First-principles data

We ran r2SCAN on Zn₃PoO₆ (R3) and found that its calculated E_g is 0.5 eV.

We ran r2SCAN on AlPSe₄ (I-4) and found that its atomic volume is 27 Å3/atom.

We ran r2SCAN+rVV10 on GeIrF₈ (P2₁2₁2) and found that its atomic volume is 12 Å3/atom.

When TlH₃Br₄ (12-32) (R-3c) is calculated with r2SCAN+rVV10, the surface formation energy is 0.2 J/m^2.

In experiments on MgGeO3 (Pbca), the optical gap is 5.68 eV (polycrystal, 295 K, diffuse reflectance). When MgGeO₃ (P-1) (no spin) is calculated with r2SCAN, the calculated E_g is 3.5 eV.

When NiBSb₂ (P-4m2) is calculated with r2SCAN+rVV10, the ΔE_f is -0.1 eV atom⁻¹.

We ran r2SCANh on Cr₂V₂O₂(BO₄)(PO₄) (C2) and found that its calculated E_g is 2.4 eV.

When MnZrGeN3 (C2) is calculated with r2SCAN, the calculated density is 5.94 g/cm^3, the decomposition energy ΔE_d (compound minus competing phases) is 82 meV atom⁻¹, the cohesive energy (E_coh) is 5.40 eV atom⁻¹ and the density of states at the Fermi level is 0.15 per eV per atom.

When Ga₂GeO₅ (P-1) is calculated with r2SCAN+U, the atomic volume is 11 Å3/atom.

When InAlNbSe₅ (P-1) is calculated with r2SCAN+rVV10, the calculated density is 5.38 g/cm^3, the decomposition energy ΔE_d (compound minus competing phases) is 203 meV atom⁻¹ and the cohesive energy (E_coh) is 4.04 eV atom⁻¹.

When Ti₂GeO₃ (C2) is calculated with r2SCAN+U, the atomic volume is 13 Å3/atom.

When TiO (R-3) is calculated with r2SCAN+U, the magnetic moment is 0.0 μB/atom.

We ran r2SCAN+U on hexagonal MnScO₃ and found that its shear modulus μ is 78 GPa and its Young's modulus is 207 GPa.

When CoVWN₄ (P3m1) is calculated with r2SCAN, the atomic volume is 10 Å3/atom.

We ran r2SCAN+rVV10 on NiSnTe₃ (R-3) and found that its magnetic moment is 0.0 μB/atom.

We ran the RPA on a second structure type (on r2SCAN's orbitals) on NaZnAs (P4/nmm) (type: half-Heusler) and found that its RPA energy difference (half-Heusler minus reference structure) is 150 meV atom⁻¹ and its abs(ΔE_RPA) relative to the half-Heusler phase is 150 meV atom⁻¹.

When ZnMnO₂ (I-42m) is calculated with r2SCAN+U, the ΔE_f is -1.8 eV atom⁻¹.

When FeReF₇ (P2₁) is calculated with r2SCAN+U+rVV10, the calculated density is 5.21 g/cm^3 and the decomposition energy ΔE_d (compound minus competing phases) is 14 meV atom⁻¹.

We ran HSE06 on KLaRe₂O₆ (Cmmm) and found that its maximum local magnetic moment is 1.22 μ_B, its saturation magnetisation μ_0M_s is 0.00 T and its energy advantage of parallel spin alignment over the best alternative arrangement is -455 meV per magnetic atom.

We ran r2SCAN on LiBe₂AlO₄ (P3m1) and found that its magnetic moment is 0.0 μB/atom.

We ran r2SCAN+rVV10 on WOI2 (C2/m) (remark: the magnetic order is undecided) and found that its magnetic moment is 0.0 μB/atom.

We ran HSE06 on CdSiN₂ (I-42d) and found that its calculated minimum vertical gap between the valence and conduction bands is 3.59 eV.

We ran r2SCAN on SrLaAlO₄ (I4mm) and found that its ΔE_f is -3.4 eV atom⁻¹.

When As₂Te₆ (I2₁3) (no spin) is calculated with r2SCAN+rVV10, the ΔE_f is 0.2 eV atom⁻¹.